When the Au-In-Sn compound Au3In4Sn2 [P3m1] is calculated with DFT-PBEsol, the E_form is -0.23 eV per atom.
When rubidium manganese copper fluoride (Rb3MnCu2F9) [P4/mmm] is calculated with PBE+U, the length of lattice vector a is 4.218 Å and the c is 12.50 Å.
When calcium zinc oxide (Ca2ZnO3) [Immm] (+2.4% biaxial strain parallel to (001)) is calculated with DFT-PBE, the strain energy per atom is 10.27 meV per atom and the mean in-plane stress (negative in compression) is 5.404 GPa.
We ran DFT-r2SCAN on PbHfSi2O8 [Imm2] and found that its mh* (harmonic average over directions) is 1.749 m_0.
We ran DFT (LDA) on Al2AsSb [Pmn21] (-4.5% uniaxial strain along [010]) and found that its theoretical bandgap energy is 0.78 eV.
When GeSiO4 [Pmn2_1] (+2.4% equibiaxial strain in (001), other strain components zero) is calculated with DFT-PBEsol, the mh* (harmonic average over directions) is 1.343 m_0, the strain energy per atom is 19.19 meV per atom and the mean in-plane stress (negative in compression) is 14.27 GPa.
We ran DFT-r2SCAN on Sn2Ge2SeTe3 [Cm] (remark: doubtful) and found that its mh* (harmonic average over directions) is 0.143 m_0.
When niobium rhenium sulfide (NbReS4) [P-6m2] (under 2 GPa pressure) is calculated with rev-vdW-DF2, the DOS within ~0.2 eV of EF is 0.759 states/eV per atom.
When SiGe [P3m1] (under 3 GPa pressure) is calculated with PET-MAD-S 1.6 (machine-learned potential) (remark: without LO-TO splitting), the top zone-centre optical mode is 505 1/cm. In the lab, Si0.5Ge0.5 (diamond-type random alloy, Fd-3m) shows a highest zone-centre phonon of 490 cm⁻¹ (film, 300 K, Raman scattering).
We ran RPBE on the Ru-Ir compound Ru11Ir [Pmm2] and found that its DOS within ~0.4 eV of EF is 0.869 states/eV per atom.
We ran DFT-PBE on WSeTe [Pm] (+2% biaxial strain in the (001) plane) and found that its DOS within ~0.4 eV of EF is 0.321 states/eV per atom.
We ran DFT-PBEsol on Ti3Nb2WN6 [Cmmm] and found that its volume per atom is 9.8 Å3/atom.